{"formula": "Mo6SnPb", "sg": "Pm-3", "xc": "DFT (r2SCAN)", "V/N [Å³/atom]": 16.9}
{"formula": "PbMn2F6", "sg": "P-31m", "case": "AFM stacking of FM (11-20) layers", "xc": "DFT (r2SCAN)", "V/N [Å³/atom]": 15.4}
{"formula": "KRhBr6", "sg": "R-3", "xc": "BEEF-vdW", "V/N [Å³/atom]": 30.8}
{"formula": "Pb3Hg5S8", "sg": "P3m1", "xc": "DFT (r2SCAN)", "V/N [Å³/atom]": 29.3}
{"formula": "BiAsSe3", "sg": "P21/m", "xc": "DFT-PBEsol", "V/N [Å³/atom]": 26.4}
{"formula": "Pd4Ni4Si3Ge", "sg": "I4mm", "xc": "DFT (r2SCAN)", "V/N [Å³/atom]": 12.8}
{"formula": "NaBiS2", "sg": "R3m", "case": "R3m configuration, 55% heteroatomic pairs", "xc": "DFT (r2SCAN)", "V/N [Å³/atom]": 24.6}
{"formula": "Cu2HgSnS4", "sg": "I-42m", "xc": "PET-OMat-S (machine-learned potential)", "V/N [Å³/atom]": 21.9}
{"formula": "SnPb2Si13", "sg": "P-42m", "xc": "SG4", "V/N [Å³/atom]": 22.5}
{"formula": "C5H12Cl2N2Pd", "sg": "P212121", "case": "under 1.5 GPa pressure", "expt.": "C5H12Cl2N2Pd (P212121) at ambient pressure: volume 10.13 Å³/atom (150 K, diffraction)", "xc": "r²SCAN+rVV10", "V/N [Å³/atom]": 8.9}
{"formula": "LiAgScAlSe4", "sg": "C2", "xc": "hybrid DFT (HSE06)", "V/N [Å³/atom]": 25.5}
{"formula": "Pt4S", "sg": "P-421c", "case": "under 5 GPa pressure", "xc": "MACE-MPA-0 (machine-learned potential)", "V/N [Å³/atom]": 14.9}